Computed values

| compound | space group | system | theory | remark | result | experimental value |
|---|---|---|---|---|---|---|
| orthorhombic PtIr<sub>2</sub>Al<sub>6</sub> | Pmmm, no. 47 | +1% biaxial strain in the (001) plane | DFT-PBEsol | - | cell volume per atom 17 Å³ per atom | - |
| rhombohedral RuCo | R-3m, no. 166 | +5.4% shear strain between [11-20] and [1-100] | SevenNet-l3i5 (machine-learned potential) | not the ground state | strain energy E<sub>s</sub> 10.93 meV/atom; shearing stress (τ) 5.153 GPa | - |
| HfNbTi2O8 | Cmm2 | - | MACE-MPA-0 (machine-learned potential) | - | E<sub>form</sub> -3.2 eV atom⁻¹ | - |
| orthorhombic Ge<sub>3</sub>Si<sub>7</sub> | Imm2, no. 44 | -1.5% biaxial strain in the (001) plane | DFT-PBE | - | cell volume per atom 21 Å³ per atom | - |
| C14 TiFe<sub>2</sub> | - | +2% uniaxial strain along [11-20] | DFT-PBEsol | - | DOS within ~0.4 eV of E<sub>F</sub> 1.310 states/eV per atom; spin polarization around the Fermi energy -10.70 %; maximum site-projected spin moment 1.012 μB; strain energy E<sub>s</sub> 3.183 meV/atom; uniaxial stress (tension positive) 4.454 GPa | TiFe2 (P63/mmc): ordered moment = 1.4 μB (for Fe, the largest, on the 6h site, at 4 K) |
| cubic hafnium carbide (HfC) | Fm-3m, no. 225 | on the lattice of TaC | DFT-PBEsol | - | DOS within ~0.2 eV of E<sub>F</sub> 0.136 states/eV per atom; isotropic shear modulus μ (Hill approximation) 246.0 GPa; Young's modulus (Voigt–Reuss–Hill average) 609.8 GPa; C11 853.4 GPa; C12 158.3 GPa; C44 194.6 GPa | unstrained HfC (B1 NaCl, Fm-3m): shear modulus = 193 GPa, C12 = 114 GPa (298 K), C44 = 180 GPa (298 K); unstrained HfC (Fm-3m): C11 = 500 GPa; unstrained HfC (rock salt, Fm-3m): Young's modulus = 424 GPa |
| cubic Ba<sub>2</sub>SnTiO<sub>6</sub> | Fm-3m, no. 225 | - | PBE+U | - | computed min. direct gap 2.512 eV | - |
| SnSSe | - | two-dimensional structure | DFT (LDA) | - | CBM depth below vacuum 5.3 eV | - |
| CaSO4 | F-43m | +0.5% uniaxial strain along [001] | HSE06@PBE | - | computed band gap E<sub>g</sub> 6.7 eV | - |
| zincblende gallium nitride | F-43m, no. 216 | +1.6% uniaxial strain along [001] | GFN1-xTB (tight binding) | - | strain energy E<sub>s</sub> 1.038 meV/atom; uniaxial stress (tension positive) 1.611 GPa | - |
| tetragonal BaCaW<sub>2</sub>O<sub>8</sub> | I-4, no. 82 | at 5 GPa | DFT (LDA) | - | electron band mass 1.91 m0 | - |
| rhombohedral CaAl<sub>2</sub>ZrO<sub>6</sub> | R32, no. 155 | - | SevenNet-l3i5 (machine-learned potential) | - | cell volume per atom 10 Å³ per atom | - |